compound	symmetry	case	method	remark	top zone-centre optical mode [cm-1]	experiment
AuCu3-type ScGa3	-	-	DFT-r2SCAN	without LO-TO splitting	254	-
L21 Co2VSi	-	-	PET-OMat-S (machine-learned potential)	without LO-TO splitting	305	-
InScO3	R-3c, rhombohedral	-	MACE-MPA-0+D3(BJ) (machine-learned potential)	without LO-TO splitting	628	-
Sc2O2S	P63/mmc	+1% uniaxial strain along [1-100]	DFT-PBEsol	without LO-TO splitting	607	-
cesium fluorosilicate (Cs2SiF6)	Fm-3m, cubic	pressure: 10 GPa	DFT-PBE	without LO-TO splitting	711	Cs2SiF6 (Fm-3m) at ambient pressure: highest zone-centre phonon 723 cm⁻¹ (powder, infrared absorption in Nujol mull)
ordered MoSeTe0.5S0.5	-	free-standing 2D crystal, +0.75% equibiaxial in-plane strain	DFT-PBE	without LO-TO splitting	330	-
NaMg4LaAs4	P2/m, monoclinic	-	DFT-PBEsol	without LO-TO splitting	298	-
Pb3HgO4	P4/mmm, tetragonal	-	rVV10	without LO-TO splitting	363	-
Pt4CuAl10	I4/mmm	-	EAM (force field)	without LO-TO splitting	294	-
InBiO2	P4mm, tetragonal	-	DFT-PBE	without LO-TO splitting	427	-
ordered Mg0.5Zn0.5Sc2O4	F-43m, cubic	-	SevenNet-0+D3(BJ) (machine-learned potential)	without LO-TO splitting	613	-
CoAlO3	R-3, rhombohedral	pressure: 9 GPa	DFT-PBEsol	without LO-TO splitting	758	-
zirconium orthosilicate (ZrSiO4)	Cmmm, orthorhombic	pressure: 6 GPa	rigid-ion Morse (force field)	without LO-TO splitting	1010	ZrSiO4 (zircon, tetragonal, I41/amd) at ambient pressure: highest zone-centre phonon 1008 cm⁻¹ (Raman spectroscopy)
YIn3N4	R-3m	-	DFT-r2SCAN	without LO-TO splitting	587	-
ordered In0.5Ga0.5P	P3m1, trigonal	-1.6% (0001) biaxial strain	MACE-MPA-0 (machine-learned potential)	without LO-TO splitting	342	unstrained In0.5Ga0.5P (alloy, F-43m): highest zone-centre phonon 372 cm⁻¹ (infrared transmission)
ThTc2Si2	I4/mmm, tetragonal	+1.6% (001) biaxial strain	SevenNet-l3i5 (machine-learned potential)	without LO-TO splitting	336	-